DFT results

Task: estimate the r²SCAN+rVV10 result for SrCeP2 in R-3m.
Answer: dE_g/dP 15.8 meV/GPa, computed ∂Eg/∂(ln V) -1.07 eV, computed hydrostatic deformation potential of the lowest direct gap (dE/d ln V) -1.30 eV and hydrostatic bulk modulus 67.7 GPa

Task: estimate the r²SCAN+rVV10 result for Hg2ZnTe3 in Cc.
Answer: dE_g/dP 69.3 meV/GPa, computed ∂Eg/∂(ln V) -3.19 eV, computed hydrostatic deformation potential of the lowest direct gap (dE/d ln V) -3.19 eV and hydrostatic bulk modulus 46.1 GPa

Task: estimate the r2SCAN result for beta-Cu2P2O7.
Answer: dE_g/dP -38.8 meV/GPa, computed ∂Eg/∂(ln V) 3.23 eV, computed hydrostatic deformation potential of the lowest direct gap (dE/d ln V) 3.72 eV, logarithmic volume derivative of the magnetic moment 0.02 and hydrostatic bulk modulus 83.1 GPa

Q: What does r2SCAN give for La2AgCuO2S2 in P-4m2?
A: The dE_g/dP is 43.7 meV/GPa, the computed ∂Eg/∂(ln V) is -3.60 eV, the computed hydrostatic deformation potential of the lowest direct gap (dE/d ln V) is -3.60 eV and the hydrostatic bulk modulus is 82.3 GPa.

Q: What does r2SCAN give for NaNbO3 in Pmn21?
A: The dE_g/dP is 15.0 meV/GPa, the computed ∂Eg/∂(ln V) is -1.52 eV, the computed hydrostatic deformation potential of the lowest direct gap (dE/d ln V) is -1.52 eV and the hydrostatic bulk modulus is 101 GPa.
As measured, NaNbO3 (Pbcm) has a bulk modulus of 157.5 GPa (298 K).

Task: estimate the r2SCAN result for BaTi5O11 in P21/c.
Answer: dE_g/dP -6.1 meV/GPa, computed ∂Eg/∂(ln V) 0.85 eV, computed hydrostatic deformation potential of the lowest direct gap (dE/d ln V) 0.85 eV and hydrostatic bulk modulus 139 GPa

Task: estimate the r²SCAN+rVV10 result for Pb(SCN)2 in C2/c.
Answer: dE_g/dP -52.4 meV/GPa, computed ∂Eg/∂(ln V) 1.58 eV, computed hydrostatic deformation potential of the lowest direct gap (dE/d ln V) 0.77 eV and hydrostatic bulk modulus 30.1 GPa

Task: estimate the r2SCAN result for Ba2CrN3 in P-1.
Answer: dE_g/dP -8.3 meV/GPa, computed ∂Eg/∂(ln V) 0.67 eV, computed hydrostatic deformation potential of the lowest direct gap (dE/d ln V) 0.48 eV and hydrostatic bulk modulus 80.0 GPa

Q: What does r²SCAN+rVV10 give for Tl3PS4 in Pnma?
A: The dE_g/dP is -165 meV/GPa, the computed ∂Eg/∂(ln V) is 3.85 eV, the computed hydrostatic deformation potential of the lowest direct gap (dE/d ln V) is 4.09 eV and the hydrostatic bulk modulus is 23.3 GPa.

Task: estimate the r2SCAN result for CoPS in Pbca.
Answer: dE_g/dP 4.4 meV/GPa, computed ∂Eg/∂(ln V) -0.67 eV, computed hydrostatic deformation potential of the lowest direct gap (dE/d ln V) -0.95 eV and hydrostatic bulk modulus 153 GPa

Q: What does r²SCAN+U give for LaFeO3 in Imma?
A: The dE_g/dP is -4.0 meV/GPa, the computed ∂Eg/∂(ln V) is 0.71 eV, the computed hydrostatic deformation potential of the lowest direct gap (dE/d ln V) is 0.71 eV, the logarithmic volume derivative of the magnetic moment is 0.12 and the hydrostatic bulk modulus is 178 GPa.
Experimentally, LaFeO3 (Pnma) has a bulk modulus of 175 GPa (powder, 110 K, high-pressure neutron diffraction to 6.4 GPa).

Q: What does r2SCAN give for La3PO3 in C2/m?
A: The dE_g/dP is -2.2 meV/GPa, the computed ∂Eg/∂(ln V) is 0.19 eV, the computed hydrostatic deformation potential of the lowest direct gap (dE/d ln V) is 0.40 eV and the hydrostatic bulk modulus is 87.3 GPa.

Q: What does r²SCAN+rVV10 give for Sr2SnS4 in Pnma?
A: The dE_g/dP is 9.2 meV/GPa, the computed ∂Eg/∂(ln V) is -0.34 eV, the computed hydrostatic deformation potential of the lowest direct gap (dE/d ln V) is -0.34 eV and the hydrostatic bulk modulus is 36.9 GPa.

Task: estimate the r²SCAN+rVV10 result for TeS2 in R-3m.
Answer: dE_g/dP -31.1 meV/GPa, computed ∂Eg/∂(ln V) 0.82 eV, computed hydrostatic deformation potential of the lowest direct gap (dE/d ln V) 3.37 eV and hydrostatic bulk modulus 26.5 GPa

Q: What does r2SCAN give for NaNb6O15F in Amm2?
A: The dE_g/dP is 10.1 meV/GPa, the computed ∂Eg/∂(ln V) is -1.62 eV, the computed hydrostatic deformation potential of the lowest direct gap (dE/d ln V) is -2.25 eV and the hydrostatic bulk modulus is 159 GPa.

Q: What does r²SCAN+rVV10 give for Ba2HOBr in P3m1?
A: The dE_g/dP is 5.1 meV/GPa, the computed ∂Eg/∂(ln V) is -0.20 eV, the computed hydrostatic deformation potential of the lowest direct gap (dE/d ln V) is -0.09 eV and the hydrostatic bulk modulus is 39.0 GPa.